crystal	symmetry	theory	result	lab value
PdICl	Pca21, #29	r2SCAN+rVV10	computed least direct gap 0.74 eV	-
SnAlPbBr7	P3, #143	hybrid DFT (HSE06)	computed least direct gap 3.35 eV	-
MnKO2	C2/m, #12	r2SCAN+U+rVV10	computed least direct gap 2.48 eV	-
Hf2GeO6	P-1	DFT (PBE)	computed least direct gap 4.34 eV	-
AuLiF4	C2/m, #12	hybrid DFT (HSE06)	computed least direct gap 4.46 eV; density 5.74 g/cm³; energy above competing phases 24 meV/atom	-
Al2BaS4	Fdd2, #43	hybrid DFT (HSE06)	computed least direct gap 4.27 eV	Al2BaS4 (cubic, Pa-3): band gap 4.1 eV
PtCu3Te2I3	P-3m1, #164	hybrid DFT (HSE06)	computed least direct gap 0.76 eV	-
trirutile MnSb2O6	-	r2SCANh	computed least direct gap 0.68 eV; density 6.29 g/cm³	MnSb2O6 (P321): band gap 1.78 eV (nanostructure, photoacoustic spectroscopy)
BiPO4	P4/nbm, #125	DFT (r2SCAN)	computed least direct gap 2.06 eV	-
KAlTe2	Pna21	HSEsol	computed least direct gap 3.22 eV; computed band gap with spin-orbit coupling 2.96 eV; density 3.75 g/cm³; energy above competing phases 50 meV/atom	-
MnVO4	Cc	r2SCAN+U	computed least direct gap 0.67 eV	-
MoNbS2Br2	Imm2, #44	hybrid DFT (HSE06)	computed least direct gap 1.32 eV	-